A-type Tb2O3 by DFT (PBEsol) -> ΔHf -3.49 eV per atom [lab value: Tb2O3 (cubic, Ia-3): formation enthalpy = -1865.2 kJ/mol, or -3.8663 eV/atom (298 K)]
ordered PbSe0.5Te0.5 (No. 31) by HSE06 hybrid DFT -> calculated Eg (direct) 0.992 eV [lab value: PbSe0.5Te0.5 (alloy, Fm-3m): band gap = 0.3 eV (300 K, optical gap)]
V3W3N4 (P4mm), neutral N vacancy (site 1 of 4), 40-atom cell, from the pure elements by HSE06 hybrid DFT (remark: doubtful: it includes the strain energy of another functional's geometry) -> formation energy E_f 2.02 eV
Mn2Co3Ga (No. 164), neutral Mn-on-Co antisite defect (next to 3 Ga and 5 Mn), 36-atom cell, from the pure elements by SOGGA (remark: doubtful: it includes the strain energy of another functional's geometry) -> formation energy E_f 0.08 eV
B2 VRu (Pm-3m), Li substituting for V, 1 in 16 by DFT (PBEsol) -> D(E) averaged from about 0.4 eV below to about 0.4 eV above EF 1.275 states/eV per atom
GaAl4N2P3 (No. 119), (1 0 0) surface, 5.4 Å film by HISS (remark: doubtful: the gap is so narrow that the bands may be crossed or inverted) -> calculated Eg (direct) 0.582 eV
WSTe (No. 51), two-dimensional crystal, 2 layers by DFT-LDA -> ionisation energy 4.90 eV
ordered MgTe0.75S0.25 (No. 8) by PET-OMAD-S (machine-learned potential) -> ΔHf -0.94 eV per atom
CsRbLiDyBr6 (No. 47) by r2SCAN meta-GGA -> magnetic moment 0.50 μ_B/atom
BaAu3Si (No. 107), (1 0 0) surface, 9.3 Å film by DFT (PBEsol) -> D(E) averaged from about 0.2 eV below to about 0.2 eV above EF 0.535 states/eV per atom
Hf2WSi2 (P4/mbm) by PET-OMat-S (machine-learned potential) -> ΔHf -0.71 eV per atom
TiAl2 (No. 65) by HSE06 hybrid DFT -> D(E) averaged from about 0.4 eV below to about 0.4 eV above EF 0.330 states/eV per atom
TiNb3Si2 (No. 42) by r2SCAN meta-GGA -> volume per atom 16.0 A^3/atom
Ta2NbSb (No. 131), neutral Sb vacancy, 32-atom cell by r2SCAN+rVV10+SOC -> D(E) averaged from about 0.4 eV below to about 0.4 eV above EF 0.770 states/eV per atom
In3Al3P2As4 (No. 21), neutral Al-on-In antisite defect (next to 2 As and 2 P), 24-atom cell, from the pure elements by r2SCAN meta-GGA -> formation energy E_f -0.48 eV
In10AlGaP12 (No. 8) by PBEsol+D3(BJ) (remark: doubtful: it includes the strain energy of another functional's geometry) -> ΔHf -0.19 eV per atom
Hf3ZrC2N2 (C2/m), (010) surface, 4.9 Å film by r2SCAN meta-GGA -> surface energy per unit area 3.53 J m-2
MgY2Rh4P3 (No. 21), Sb on the P site (8-fold site), 1 in 9 by r2SCAN meta-GGA -> a 5.572 Å, lattice parameter b 5.577 Å, lattice parameter c 10.77 Å, average distance from the dopant site to its 8 nearest neighbors 2.781 Å, change in cell volume per atom 2.233 %
PtAg, (10-11) film, about 9 Å thick ({20-21} on the underlying hexagonal axes), with Au for the outermost Ag by HSE06 hybrid DFT -> D(E) averaged from about 0.2 eV below to about 0.2 eV above EF 0.537 states/eV per atom
Mo3Co2PtAl2 (Pm), neutral Al-on-Pt antisite, 32-atom cell, from the pure elements by DFT (PBEsol) -> formation energy E_f 0.96 eV
In2SeS (Pmn21), (110) surface, 7.6 Å film by HSE12 (remark: doubtful: it includes the strain energy of another functional's geometry) -> surface energy per unit area 0.48 J m-2
Hf3Fe2In3 (No. 157), Cd on the In site, 1 in 9 by r2SCAN meta-GGA -> D(E) averaged from about 0.4 eV below to about 0.4 eV above EF 0.714 states/eV per atom
Mg2Sc2RhAg3 (I4/mmm) by OFR2 -> calculated E_gap 0.00 eV
PtNb2Se6 (No. 12), two-dimensional crystal, 1 layer by HSE06+D3(BJ) -> calculated E_gap 0.00 eV